Cs2O, sheet | hybrid DFT (HSE06) | computed smallest direct gap 1.770 eV
Fe4Co3Mn in Pmmm | PET-OMat-S (machine-learned potential) | arithmetic mean of the Voigt and Reuss shear moduli 72.94 GPa | Young's modulus (Voigt–Reuss–Hill average) 170.6 GPa | ν (Hill average) 0.170 | longitudinal acoustic velocity (polycrystalline average) 4.631 km/s | polycrystalline transverse sound velocity 2.921 km/s | Debye characteristic temperature from elastic data 429.7 K
ordered In<sub>0.6</sub>Ga<sub>0.4</sub>P in No. 5 | DFT (LDA) (remark: doubtful: it includes the strain energy of another functional's geometry) | heat of formation -0.3 eV per atom
TiSe<sub>2</sub> in No. 194 | rev-vdW-DF2 | atomic volume 22 Å³ per atom [experimental value: TiSe2 (P-3m1): volume = 21.60 Å³/atom (diffraction)]
NbHf<sub>2</sub>AlO<sub>8</sub> in No. 119 | AM05 | computed E<sub>g</sub> 2.6 eV
IrRu<sub>7</sub>W<sub>2</sub> in No. 156 | hybrid DFT (HSE06) | atomic volume 14 Å³ per atom
Li2Al2SeS3 in Amm2, P1 order with 50% unlike pairs | DFT-PBEsol (remark: doubtful: it relaxed to a cell whose proportions differ from the given one's by over 8%) | atomic volume 21 Å³ per atom
ordered GaP<sub>0.5</sub>As<sub>0.5</sub> in No. 115, on the lattice of In2PAs | DFT (r2SCAN) (remark: without LO-TO splitting) | maximum zone-center phonon frequency (no LO-TO splitting) 259 cm^-1
ordered PbSe<sub>0.5</sub>S<sub>0.5</sub> in No. 123, -1.5% biaxial strain in the (001) plane | DFT (r2SCAN) | atomic volume 27 Å³ per atom
Al<sub>2</sub>Ru<sub>2</sub>La<sub>2</sub>C in No. 12 | DFT-PBEsol | lattice parameter a 11.11 Å | b lattice parameter 4.296 Å | lattice constant c 7.443 Å | D<sub>calc</sub> 6.651 g cm⁻³ | average nearest-neighbour interatomic distance 2.306 Å | lattice angle β of the conventional cell 129.9 °
hexagonal Ni2In in P63/mmc | AM05 | electronic DOS in a window of about ±0.2 eV centered on the Fermi energy 0.691 states/eV per atom
ZrNb3WN5 in Imm2 | WC (remark: doubtful: it includes the strain energy of another functional's geometry) | heat of formation -1.1 eV per atom